## C8H5ClN4 (space group P-1), at 3 GPa
HSE06+D3(BJ) results
remark: doubtful: the cell isn't fully relaxed
average volume per atom: 9.4 Å3/atom
experiment: C8H5ClN4 (P-1) at ambient pressure: volume 11.48 Å³/atom (187 K, diffraction)

## hexagonal Nb4Al3 (space group P6/mmm)
r²SCAN results
average volume per atom: 16.7 Å3/atom

## NbRu2Al3 (space group P4/mmm)
GGA-PBEsol results
electronic density of states near the Fermi level (within about 0.2 eV): 0.730 states/eV per atom
Hill-averaged shear modulus GH: 103.2 GPa
isotropic Young's modulus in the Voigt–Reuss–Hill (VRH) scheme: 262.0 GPa
second-order elastic constant C11: 320.6 GPa
second-order elastic constant C12: 116.4 GPa
second-order elastic constant C13: 141.6 GPa

## CrFe3S4 (space group P-43m)
MACE-MPA-0 (machine-learned potential) results
softest optical mode frequency at q = 0 (negative if unstable): 74.77 cm-1

## trigonal ordered SrAl0.5Ga0.5SnH (space group P3m1)
r²SCAN results
ρ: 4.767 g/cm^3
nearest-neighbor distance averaged over all atoms: 2.182 angstrom
a: 4.473 angstrom
lattice parameter c: 20.56 angstrom
mean Sr-site bond distance (CN = 3): 2.616 angstrom

## tetragonal YHf2Co3 (space group P4/mmm)
LDA results
remark: doubtful
net magnetization: 0.00 μB/atom

## orthorhombic Ga5Sb2AsTe3 (space group Pmm2)
HSE results
calculated minimum vertical band gap: 0.614 eV

## AgAuAl (space group Amm2)
GGA-PBEsol results
formation enthalpy: -0.25 eV/atom

## Hf8W (space group I4/mmm)
r²SCAN results
remark: without LO-TO splitting
highest optical phonon frequency at Γ: 150 cm-1

## rhombohedral Ti3CoS6 (space group R3), ordered R3 structure with 50% unlike-atom pairs
r²SCAN results
formation enthalpy: -1.37 eV/atom

## Sb3Te3O (space group P63/m), on the lattice of Sb3Se3O
r²SCAN results
remark: doubtful
electronic density of states near the Fermi level (within about 0.4 eV): 0.338 states/eV per atom

## orthorhombic SrPd5Ge2 (space group Immm)
r²SCAN results
formation enthalpy: -0.63 eV/atom

## MnFePt2Ni4 (space group Pmm2), -0.8% biaxial strain in the (001) plane
GGA-PBEsol results
maximum distance from Ni to its first-shell neighbors: 2.668 angstrom
(001) out-of-plane strain: 0.932 %

## tetragonal Pb4ZnSeTe4 (space group I4/mmm)
r²SCAN results
calculated minimum vertical band gap: 1.202 eV

## trigonal Nb3Co8Pt (space group P3m1)
PET-OMat-S (machine-learned potential) results
softest optical mode frequency at q = 0 (negative if unstable): 58.20 cm-1

## rhombohedral TiNBr (space group R-3m), (0001) plane strained biaxially by +1.5%
rev-vdW-DF2 results
average volume per atom: 16.5 Å3/atom
experiment: unstrained TiNBr (Pmmn): volume 18.26 Å³/atom (diffraction)